formula  symmetry  functional  remark  bulk modulus K [GPa]  measured
L12 Pt3Fe  Pm-3m  DFT (PBEsol)  not the ground state  255  -
gamma-CuCl  -  DFT (PBEsol)  -  62  bulk modulus = 39.8 GPa (from measured elastic constants)
VO2(R)  -  DFT (PBE)  -  226  VO2 (monoclinic M1, P21/c): bulk modulus = 194 GPa (single crystal, 300 K, single-crystal XRD equation of state)
trigonal calcium lead chloride (Ca2PbCl6)  P-3m1, No. 164  SevenNet-0 (machine-learned potential)  -  37  -